Simulation summary

| compound | space group | case | theory | remark | result | experiment |
|---|---|---|---|---|---|---|
| hexagonal tungsten disulphide | #194 | +3.6% biaxial strain parallel to (0001) | PBE+D3(BJ) | - | harmonic average of the effective mass of holes over crystal directions 0.541 mₑ; energy relative to the unstrained structure 39.23 meV atom⁻¹; average in-plane stress (tensile positive) 9.576 GPa | WS2 (single layer, P63/mmc): hole mass 0.39 m_e (monolayer, film, 300 K, parabolic fit of ARPES bands) |
| LiMgSb | P4/nmm | - | r²SCAN | - | volume per atom 21.5 Å^3/atom | - |
| In2Ga2SSe3 | P3m1 | at 1 GPa | PBE+D3(BJ) | - | volume per atom 25.2 Å^3/atom | - |
| Cs2Cr2P2O7 | Imm2 | - | PBE+U | - | volume per atom 20.6 Å^3/atom | - |
| Mn2P2S3Se3 | R3 | +1% biaxial strain in the (0001) plane | HSE | - | magnetic moment 0.00 μ_B/atom | - |
| monoclinic Mo2W2BP | #4 | - | optB86b-vdW | - | density of states N(E) averaged over approximately EF ± 0.4 eV 0.548 states/eV per atom | - |
| tetragonal Cr2PbGeO6 | #99 | lattice parameters set to PbTi2GeO6 values | rev-vdW-DF2 | - | ⟨dNN⟩ 1.927 Å; first-shell ⟨d⟩ at the Cr site 1.871 Å | - |
| trigonal ordered In0.25Ga0.75Te | #156 | - | PBE+D3(BJ) | - | computed band gap 0.21 eV | - |
| orthorhombic InAl3P2As2 | #42 | - | PET-OMAD-S (machine-learned potential) | - | formation energy from the elements -0.42 eV per atom | - |
| hexagonal Ga2CO | #187 | lattice parameters set to Al2CO values | GGA-PBEsol | - | ⟨dNN⟩ 1.994 Å; Ga-site bond length averaged over the 5 nearest neighbours 2.010 Å | - |
| cubic perovskite CsCdF3 | Pm-3m | - | GW (G0W0@PBE) | - | computed band gap 6.07 eV | - |
| monoclinic Ti3ZrSi3Ge | #6 | - | GGA-PBEsol | - | volume per atom 15.5 Å^3/atom | - |
| HfZn2Ga | P4/mmm | - | LDA | - | volume per atom 15.2 Å^3/atom | - |
| AuAg2Cd | P3m1 | on the lattice of AuAg2In | GGA-PBE | - | density of states N(E) averaged over approximately EF ± 0.2 eV 0.297 states/eV per atom; Fermi-surface average of vF 11.03 10⁵ m/s; ħω_p (directional average) 7.726 eV; Drude ħω_p (ab-plane component) 7.691 eV; intraband plasma energy for polarisation parallel to the c axis 7.795 eV; direction-averaged resistivity scaling figure of merit (ρ0λ) 10.31 10⁻¹⁶ Ω m² | - |
| hexagonal Sn6SiO8 | #186 | uniaxially strained by +0.5% along [0001] | GGA-PBE | - | length of lattice vector a 7.399 Å; length of lattice vector c 12.12 Å; density ρ 5.019 g/cm³; ⟨dNN⟩ 1.958 Å; d_min(Sn–first shell) 2.093 Å; distance from Sn to its farthest first-shell neighbor 2.114 Å | unstrained Sn6SiO8 (P63mc): a = 7.374, c = 11.96 Å (diffraction) |
| orthorhombic Ru2SrBaO6 | #38 | +3% uniaxial deformation along [100], cell otherwise fixed | GGA-PBE | - | ⟨dNN⟩ 2.158 Å; d_min(Sr–first shell) 2.591 Å; distance from Sr to its farthest first-shell neighbor 2.683 Å | - |
| cubic ordered Mg0.75Zn0.25Te | #215 | +1% biaxial strain parallel to (111) | TPSS | - | harmonic average of the effective mass of holes over crystal directions 0.372 mₑ; energy relative to the unstrained structure 0.877 meV atom⁻¹; average in-plane stress (tensile positive) 0.672 GPa | - |
| hexagonal Pt5Ba | #191 | +1% biaxial (11-20) strain at constant perpendicular cell length | GGA-PBEsol | - | ⟨dNN⟩ 2.782 Å; d_min(Ba–first shell) 3.203 Å; distance from Ba to its farthest first-shell neighbor 3.532 Å | - |
| Sr2RuNbO6 | P4/mmm | -1.6% biaxial strain in the (110) plane | GGA-PBE | - | magnetic moment 0.12 μ_B/atom | - |
| tetragonal ordered Ga0.2Al0.8Sb | #82 | - | HSE06@PBE | - | computed band gap 1.54 eV | Ga0.2Al0.8Sb (alloy, F-43m): band gap 1.49 eV (300 K, cast ingot, p-type 8.6e17 to 2.8e18 cm-3, optical) |
| trigonal ordered Mg0.5Zn0.5Se | #156 | uniaxially strained by -0.5% along [1-100] | GGA-PBE | - | static dielectric constant 9.0 | - |
| rhombohedral In3Sc3YN7 | #160 | - | GGA-PBEsol | - | conduction-band effective mass 0.48 mₑ | - |
| orthorhombic GeHf2O6 | #21 | +1.5% biaxial strain parallel to (100) | GGA-PBE | - | distance from Ge to its farthest first-shell neighbor 1.762 Å; strain perpendicular to the (100) plane -2.056 % | - |
| HfZrNb2O8 | C2/m | - | MACE-MPA-0 (machine-learned potential) | without LO-TO splitting | highest optical phonon frequency at Γ 618 cm-1 | - |